{"formula": "ordered KCl0.5I0.5", "sg": "R-3m", "xc": "DFT-LDA", "atomic volume [Å³/atom]": 33.0}
{"formula": "ordered Al0.5Ga0.5Sb", "sg": "P-4m2", "xc": "GGA-PBE", "atomic volume [Å³/atom]": 30.1}
{"formula": "Al2GaPAs2", "sg": "Imm2", "xc": "PET-OMat-S (machine-learned potential)", "atomic volume [Å³/atom]": 22.7}
{"formula": "GeSi5", "sg": "Imm2", "xc": "PET-MAD-S 1.6 (machine-learned potential)", "atomic volume [Å³/atom]": 20.6}
{"formula": "ordered CdSe0.5S0.5", "sg": "P-4m2", "xc": "GGA-PBEsol", "atomic volume [Å³/atom]": 26.5}
{"formula": "ordered Zn0.5Cd0.5SnO3", "sg": "Cm", "xc": "GGA-PBE", "atomic volume [Å³/atom]": 13.7}
{"formula": "WCrSi4", "sg": "C2/m", "xc": "GGA-PBEsol", "atomic volume [Å³/atom]": 12.6}
{"formula": "ordered Ta0.5Nb0.5C", "sg": "C2/m", "xc": "SevenNet-l3i5 (machine-learned potential)", "atomic volume [Å³/atom]": 11.3}
{"formula": "CuAu-ordered GaAs0.5P0.5", "xc": "MS2", "atomic volume [Å³/atom]": 21.8}
{"formula": "ordered Cd0.25Zn0.75O", "sg": "Amm2", "xc": "DFT-LDA", "atomic volume [Å³/atom]": 13.1}
{"formula": "Mg3Au", "sg": "P-3c1", "xc": "PET-OMat-S (machine-learned potential)", "atomic volume [Å³/atom]": 20.3, "experimental value": "volume = 19.73 Å³/atom (diffraction)"}
{"formula": "GeSb2Te4", "sg": "R3m", "xc": "rev-vdW-DF2", "atomic volume [Å³/atom]": 31.2}
{"formula": "ordered HfMo0.5W0.5O5", "sg": "Cm", "xc": "GGA-PBE", "atomic volume [Å³/atom]": 14.0}
{"formula": "Ta", "sg": "Im-3m", "xc": "spline MEAM (force field)", "atomic volume [Å³/atom]": 18.4, "experimental value": "volume = 18.06 Å³/atom (diffraction)"}
{"formula": "ZrSeS2", "sg": "Pm", "xc": "r2SCAN+D3(BJ)", "atomic volume [Å³/atom]": 22.1}
{"formula": "ordered AlTa0.5Nb0.5O4", "sg": "Cm", "xc": "GGA-PBEsol", "atomic volume [Å³/atom]": 11.8}
{"formula": "SrHfTa2O8", "sg": "Cm", "xc": "GGA-PBEsol", "atomic volume [Å³/atom]": 13.5}
{"formula": "tetradymite-type Sb2SeTe2", "xc": "PET-OMat-S+D3(BJ) (machine-learned potential)", "atomic volume [Å³/atom]": 30.0, "experimental value": "volume = 30.32 Å³/atom (302 K, diffraction)"}
{"formula": "ordered W0.5Mo0.5Se0.25S0.25Te1.5", "sg": "Pm", "xc": "rev-vdW-DF2", "atomic volume [Å³/atom]": 24.0}
{"formula": "Ca3CO", "sg": "Pm-3m", "xc": "GGA-PBEsol", "atomic volume [Å³/atom]": 17.9}
{"formula": "Mn2ZnAl", "sg": "P4/mmm", "xc": "GGA-PBEsol", "atomic volume [Å³/atom]": 12.7}
{"formula": "ordered PbTe0.75S0.25", "sg": "Pm-3m", "xc": "GGA-PBEsol", "atomic volume [Å³/atom]": 31.7}
{"formula": "Ta3NbC4", "sg": "P4/mmm", "xc": "GGA-PBE", "atomic volume [Å³/atom]": 11.2}
{"formula": "ordered Hf0.5Zr0.5O2", "sg": "Pban", "xc": "GGA-PBE", "atomic volume [Å³/atom]": 11.4}
{"formula": "Cs2SnBr2I4", "sg": "I4/mmm", "xc": "SevenNet-l3i5+D3(BJ) (machine-learned potential)", "atomic volume [Å³/atom]": 41.0}
{"formula": "ordered SnS1.5Se0.5", "sg": "C2/m", "xc": "r2SCAN+D3(BJ)", "atomic volume [Å³/atom]": 23.8}
{"formula": "Ag", "sg": "Im-3m", "xc": "r²SCAN", "atomic volume [Å³/atom]": 17.4, "experimental value": "Ag (Fm-3m): volume = 16.87 Å³/atom (diffraction)"}
{"formula": "ordered In0.5Al0.5P0.5Sb0.5", "sg": "R3m", "xc": "GGA-PBEsol", "atomic volume [Å³/atom]": 27.0}
{"formula": "ordered Zn0.5Cd0.5SeO3", "sg": "P21/c", "xc": "SevenNet-0 (machine-learned potential)", "atomic volume [Å³/atom]": 13.2}
{"formula": "NaCl-type ThN", "xc": "GGA-PBEsol", "atomic volume [Å³/atom]": 16.8, "experimental value": "volume = 17.01 Å³/atom (diffraction)"}
{"formula": "Rb2Mg8YLuSb8", "sg": "C2/m", "xc": "GGA-PBE", "atomic volume [Å³/atom]": 30.2}
{"formula": "WHfSe4", "sg": "P1", "xc": "r2SCAN+D3(BJ)", "atomic volume [Å³/atom]": 22.4}